1. Sb1 Sc4 Te3 (space group Pmm2): PBEsol enthalpy of formation -1.19 eV/atom
2. Cr1 Pd8 (space group I4/mmm), FM: rVV10 (remark: doubtful: it includes the strain energy of another functional's geometry) enthalpy of formation 0.02 eV/atom
3. NaAlS2 (space group R3m): PET-MAD-S 1.6 (machine-learned potential) (remark: without LO-TO splitting) highest phonon wavenumber at q = 0 (without LO–TO splitting) 455 cm-1
4. C6H4ClNO2 (space group P-1), at 1.5 GPa: r2SCAN+D3(BJ)-ATM volume 10.0 Å³ per atom [experiment: C6H4ClNO2 (P-1) at ambient pressure: volume 11.04 Å³/atom (90 K, diffraction)]
5. Cu2Al2SeTe3 (space group C2): SevenNet-0 (machine-learned potential) K0 53 GPa
6. Au9 Bi2 In3 Sb1 (space group R3): SevenNet-l3i5 (machine-learned potential) volume 23.4 Å³ per atom
7. ordered SrMgZn0.5Hg1.5Si2 (space group Pm): PBEsol density 6.532 g/cc, mean nearest-neighbour (NN) spacing 2.692 Å
8. PdAu2 (space group C2/m), -1.2% uniaxial strain along [010]: MACE-MPA-0 (machine-learned potential) strain energy per atom 0.492 meV per atom, uniaxial stress (tension positive) -0.751 GPa
9. As1 Br2 F1 (space group Cm): mTASK (remark: doubtful) harmonic mean of the directional hole effective masses 2.815 m_e
10. MgZn2O3 (space group I-4m2): AM05 (remark: doubtful: it includes the strain energy of another functional's geometry) enthalpy of formation -1.76 eV/atom
11. Br1 P1 Po1 (space group P3m1): LDA (VWN) CBM effective mass 0.15 m_e
12. Hf2GaC (space group R3m): RPA@r2SCAN enthalpy of formation -0.77 eV/atom
13. LaAuGa6 (space group P4/mmm), -3% biaxial strain in the (001) plane: r2SCAN a-axis length 4.380 Å, cell length c 7.957 Å, density 8.203 g/cc, mean nearest-neighbour (NN) spacing 2.634 Å, shortest bond length from La to its first coordination sphere 3.327 Å, maximum distance from La to its first-shell neighbors 3.367 Å
14. Cu2 Sc2 Sn1 (space group P4/mbm): PET-MAD-S 1.6 (machine-learned potential) K0 81 GPa
15. Rh1 W1 (space group Amm2), same cell size and shape as CrRh: PBEsol mean density of states in a window of roughly ±0.4 eV centred on EF 0.724 states/eV per atom
16. Ag1 I6 Na1 (space group P-1): PBEsol GH 4.22 GPa, isotropic Young's modulus in the Voigt–Reuss–Hill (VRH) scheme 10.88 GPa, νH 0.288, vL (polycrystal) 1.771 km/s, isotropic aggregate VS 0.966 km/s